Compound, Symmetry, Method, Remark, Result, experimental value
6H-SiC, -, hybrid DFT (HSE06), -, calculated min. direct gap 4.12 eV, "SiC (cubic, F-43m): smallest direct gap = 6.0 eV (300 K)"
Rb4MgCl6, "R-3c, rhombohedral", hybrid DFT (HSE06), -, calculated min. direct gap 6.26 eV; calculated Eg^SOC 6.21 eV, -
NaLuTe2, "R-3m, rhombohedral", hybrid DFT (HSE06), -, calculated min. direct gap 3.22 eV, -
Sc2O2Se, "P-3m1, trigonal", hybrid DFT (HSE06), -, calculated min. direct gap 2.92 eV; calculated Eg^SOC 1.95 eV, -
IrSb2, "P2_1/c, monoclinic", hybrid DFT (HSE06), -, calculated min. direct gap 1.16 eV; crystal density 11.00 g cm⁻³; energy relative to competing phases -98 meV/atom, density = 10.98 g/cm³ (300 K)
CsPrP4O12, "P2_1/c, monoclinic", r2SCAN0, 4f levels left out, calculated min. direct gap 8.75 eV, -
La4Bi2O9, "P1, triclinic", r2SCANh, -, calculated min. direct gap 3.72 eV; calculated Eg^SOC 3.40 eV; crystal density 6.24 g cm⁻³; energy relative to competing phases 100 meV/atom, -
melilite-type Sr2MgSi2O7, -, hybrid DFT (HSE06), -, calculated min. direct gap 6.63 eV; calculated Eg^SOC 6.33 eV, "optical gap = 7.29 eV (powder, 10 K, host exciton peak in synchrotron VUV excitation spectrum)"
pseudowollastonite-type BaGeO3, -, hybrid DFT (HSE06), -, calculated min. direct gap 5.47 eV, -
YAG (Y3Al5O12), "Ia-3d, cubic", hybrid DFT (HSE06), -, calculated min. direct gap 6.26 eV, band gap = 8.0 eV
In2Sb4Se9, "P-3c1, trigonal", HSE06+D3, -, calculated min. direct gap 0.22 eV; crystal density 5.93 g cm⁻³; energy relative to competing phases 128 meV/atom, -
Cu2InGaTe4, "I-4, tetragonal", HSE06+D3, -, calculated min. direct gap 1.42 eV; crystal density 6.18 g cm⁻³; energy relative to competing phases 4 meV/atom, "Cu2InGaTe4 (alloy, I-42d): band gap = 1.27 eV (film, optical absorption)"
Sr2Ca(PO4)2, "R-3m, rhombohedral", hybrid DFT (HSE06), -, calculated min. direct gap 7.53 eV; crystal density 4.15 g cm⁻³; energy relative to competing phases 19 meV/atom, -
Cd2Sn2SbP3, "C2, monoclinic", hybrid DFT (HSE06), -, calculated min. direct gap 0.75 eV, -
In2Se3, "Cc, monoclinic", hybrid DFT (HSE06), -, calculated min. direct gap 1.48 eV, In2Se3 (phase not stated): smallest direct gap = 1.42 eV (direct)
CdAlSbS, "Pca2_1, orthorhombic", hybrid DFT (HSE06), -, calculated min. direct gap 1.86 eV, -
BiScO4, Cmmm, hybrid DFT (HSE06), -, calculated min. direct gap 1.93 eV; crystal density 6.91 g cm⁻³; energy relative to competing phases 50 meV/atom, -
K3Cu3Nb2Se8, C2/c, hybrid DFT (HSE06), -, calculated min. direct gap 2.55 eV, -
defect chalcopyrite CdAl2Te4, -, hybrid DFT (HSE06), -, calculated min. direct gap 2.58 eV, -
CaAs2P, P-1, hybrid DFT (HSE06), -, calculated min. direct gap 0.29 eV; calculated Eg^SOC 0.29 eV; crystal density 4.11 g cm⁻³; energy relative to competing phases 7 meV/atom, -
TbCrO4, I41/amd, hybrid DFT (HSE06), 4f levels left out, calculated min. direct gap 2.33 eV; calculated Eg^SOC 2.01 eV, -
β-TeO3, -, hybrid DFT (HSE06), -, calculated min. direct gap 3.02 eV; crystal density 6.32 g cm⁻³; energy relative to competing phases -15 meV/atom, density = 5.08 g/cm³ (288 to 298 K)
Lu2MgS4, "Pnma, orthorhombic", hybrid DFT (HSE06), -, calculated min. direct gap 3.54 eV; calculated Eg^SOC 3.50 eV; crystal density 5.06 g cm⁻³; energy relative to competing phases 31 meV/atom, -
Si2(CN2)N2, "Pba2, orthorhombic", hybrid DFT (HSE06), -, calculated min. direct gap 5.95 eV, -